We ran PET-OMat-S (machine-learned potential) on YCuPdIn in F$\bar{4}$3m and found that its E$_f$ is -0.55 eV atom⁻¹. We ran DFT-PBEsol on fcc iridium in Fm$\bar{3}$m (-1.5% uniaxial strain along [111]) and found that its volume per atom is 13.9 Å³ per atom. Measurements on unstrained Ir (Fm-3m) find a volume of 14.15 Å³/atom (diffraction). When KGeTaO5 in C2/c is calculated with DFT-r2SCAN, the E$_f$ is -2.50 eV atom⁻¹. When Ge2SSeTe2 in C2 is calculated with DFT-PBEsol, the bulk modulus B$_0$ is 20 GPa. We ran DFT-HSE06 on Ca$_2$BiSbO$_6$ in C2/m (on the lattice of Ca2InSbO6) (remark: without LO-TO splitting) and found that its maximum zone-center phonon frequency (no LO-TO splitting) is 794 cm^-1. When CSi$_7$ in P$\bar{4}$m2 is calculated with DFT (LDA), the calculated band gap is 0.00 eV. When Fr2AgGaF6 in Fm-3m (-1.5% biaxial strain in the (111) plane) is calculated with DFT-PBEsol, the strain energy E$_s$ is 1.716 meV per atom and the mean in-plane stress σ$_∥$ (positive = tensile) is -1.071 GPa. When Hf2SnTiO8 in Cmm2 is calculated with DFT-PBEsol, the calculated band gap is 2.35 eV. When ordered NbW$_{0.5}$Mo$_{0.5}$ in P4/mmm is calculated with DFT-r2SCAN, the DOS within ~0.2 eV of E$_F$ is 0.596 states/eV per atom, the ⟨v$_F$⟩ is 7.452 10⁵ m/s, the free-carrier plasma energy averaged over all directions is 7.971 eV, the basal-plane Drude plasma energy ħω_p is 8.012 eV, the Drude plasma energy ħω_p along the c axis is 7.888 eV and the direction-averaged ρλ is 7.107 10⁻¹⁶ Ω m². When NaCa2TaO5 in Immm is calculated with r2SCAN+D3(BJ)-ATM, the volume per atom is 13.9 Å³ per atom. We ran rVV10 on BeMgSn$_2$Sb$_4$ in I$\bar{4}$2m and found that its volume per atom is 32.3 Å³ per atom. When BaPdO$_3$ in P6$_3$22 is calculated with DFT-HSE06, the calculated band gap is 3.47 eV. When dreyerite (bismuth vanadate) (-1.6% biaxial strain in the (001) plane) is calculated with DFT-r2SCAN, the (001) out-of-plane strain is 1.086 %. When CsBaSbBr$_6$ in P312 is calculated with DFT (LDA) (remark: doubtful: it relaxed to a cell whose proportions differ from the given one's by over 8%), the elastic stiffness constant C$_{13}$ is 9.63 GPa, the elastic stiffness constant C$_{33}$ is 10.48 GPa, the elastic stiffness constant C$_{44}$ is 4.87 GPa, the Poisson's ratio ν$_H$ in the Hill approximation is 0.383, the aggregate compressional wave velocity V$_P$ is 2.063 km s⁻¹ and the transverse wave speed c$_T$ in a polycrystalline solid is 0.898 km s⁻¹. When ordered ZrS$_{1.5}$Se$_{0.5}$ in C2/m is calculated with AK13, the directionally averaged hole effective mass (harmonic mean) is 0.470 m_0. When CaGaAlS4 in Cmcm is calculated with DFT (LDA), the CBM effective mass is 0.49 m_0.